## ScZn8Si7Sb16 [I-4], (102) surface
r²SCAN results
γ_surf: 0.6 J/m^2

## Ti3SiN [Cmcm, orthorhombic], dilute-limit Ag incorporation
r²SCAN results
silver heat of solution: 0.61 eV
Ag solution enthalpy at saturation: 0.64 eV
V(cell with one Ag solute) − V(pristine cell): 6.2 Å^3

## AgMg2InSe4 [Cm, monoclinic]
the study of doping limits (r2SCAN+rVV10, against HSE06's band edges) results
n-type dopability limit below the conduction-band minimum (CBM): -0.05 eV
Fermi-level limit for hole doping, measured upward from the top of the valence band: 0.36 eV

## AlSiCN [P3m1, trigonal]
G0W0@r2SCAN results
calculated G₀W₀ quasiparticle band gap: 4.92 eV

## Sr2FeTaO6 [P21/c]
r2SCAN+U results
E_f: -3.0 eV per atom

## D022-TiGa3 [I4/mmm], (101) surface
r²SCAN results
γ_surf: 1.4 J/m^2

## Ga4As3P [P-43m, cubic]
HSE results
calculated E_g (direct): 1.66 eV
experiment: Ga4As3P (alloy, F-43m): band gap 1.72 eV (film, photoluminescence)

## BeNi7Al16O32 [Cm, monoclinic]
r2SCAN+U results
K_0: 210 GPa